[PBEsol] BaIrGe (No. 129), (001) in-plane biaxial strain of +1.5% (remark: doubtful): strain energy per atom = 3.664 meV/atom
[PBEsol] SrCoO6I (No. 149) (remark: without LO-TO splitting): highest Γ-point phonon frequency = 674 cm⁻¹
[HSE06] TaIr2 (No. 10): density of states within about 0.4 eV of the Fermi energy = 0.322 states/eV per atom
[r2SCAN] NbVS5 (No. 62): volume per atom = 31 Å3/atom
[HSE06] KRbH2F4 (No. 97), pressurized to 4 GPa: volume per atom = 13 Å3/atom
[HSE06+BSE] Ba3SrNb2O9 (No. 164), (0001) in-plane biaxial strain of +2.4%: Eb (lowest direct exciton) = 0.691 eV, energy of the first bright exciton = 3.798 eV, refractive index at λ = 589 nm from the Bethe–Salpeter equation = 2.220
[PBEsol] Rb4PbP2 (No. 166): K0 = 13 GPa
[MACE-MPA-0 (machine-learned potential)] Sr2Hf2ZrO8 (No. 12): K0 = 103 GPa
[PBEsol] scheelite-type zirconium orthosilicate: volume per atom = 10 Å3/atom [observed: volume = 10.09 Å³/atom (diffraction)]
[HSE06] Ca2ZnO3 (Immm), on the lattice of Sr2ZnO3: theoretical bandgap energy = 2.4 eV
[B3LYP] CsAlSe3 (No. 9), (001) in-plane biaxial strain of -0.8%: softest optical mode frequency at q = 0 (negative if unstable) = 20.92 cm⁻¹
[vdW-DF3-opt1] zirconium monotelluride (No. 129), (001) in-plane biaxial strain of +2.4%: volume per atom = 25 Å3/atom [observed: unstrained ZrTe (P-6m2): volume = 23.68 Å³/atom (diffraction)]
[GFN1-xTB (tight binding)] Pb2SeTe (No. 129), (001) in-plane biaxial strain of +2.4%: softest optical mode frequency at q = 0 (negative if unstable) = -117.9 cm⁻¹
[PBEsol] VNbP2 (No. 164): intrinsic resistivity at 300 K = 30 μΩ-cm
[r2SCAN] Ga2Al2N3As (No. 156), pressurized to 5 GPa: density of states within about 0.2 eV of the Fermi energy = 0.131 states/eV per atom
[PET-OMat-S (machine-learned potential)] molybdenum monophosphide (No. 187), (11-20)-plane biaxial strain: +2%, cell clamped out of plane: strain energy per atom = 19.86 meV/atom, average in-plane stress (tensile positive) = 10.36 GPa